First-principles data

Calculations on Fe2Si (P-3m1, no. 164) (ε_[0001] = -0.8%, uniaxial) with HSE12 yield a calculated band gap of 0.00 eV.

Calculations on Mo4W5Ta (P4/mmm, no. 123) (+3% equibiaxial strain in (001)) with r2SCAN yield a lattice parameter a of 3.269 Å, a unit-cell parameter c of 15.58 Å, a density of 14.80 g/cm^3, an average nearest-neighbour interatomic distance of 2.779 Å, a shortest W–neighbor distance in the first coordination shell of 2.770 Å and a distance from tungsten to the furthest atom in its first coordination sphere of 2.819 Å.

Experimentally, SrHfO3 (Pnma) has a band gap of 6.1 eV (film, spectroscopic ellipsometry). Calculations on tetragonal SrHfO3 (I4/mcm) (+1.5% uniaxial strain along [110]) with HSE06 yield a calculated direct band gap of 5.625 eV, a ΔE vs. the undeformed cell of 2.457 meV/atom and a longitudinal stress in uniaxial tension (+) or compression (−) of 4.062 GPa.

With SevenNet-0 (machine-learned potential), we obtain for Ni7Ta (Fm-3m, no. 225) (ε_[110] = -1.5%, uniaxial) a ΔE vs. the undeformed cell of 1.489 meV/atom and a longitudinal stress in uniaxial tension (+) or compression (−) of -2.818 GPa.

With PET-OMat-S (machine-learned potential), we obtain for MoZrN2 (P3m1, no. 156) (remark: without LO-TO splitting) a highest-frequency Γ mode without LO–TO splitting of 562 cm-1.

Calculations on Sn4AgAuPtCo (Cm, no. 8) with r2SCAN yield a density of electronic states g(E) within roughly 0.2 eV on either side of the Fermi level of 0.492 states/eV per atom.

With LDA, we obtain for Zn3RuMg4 (P4/mmm, no. 123) a calculated band gap of 0.00 eV.

With HSE06, we obtain for Al4CuRh3 (P4/mmm, no. 123) a bulk elastic modulus of 187 GPa.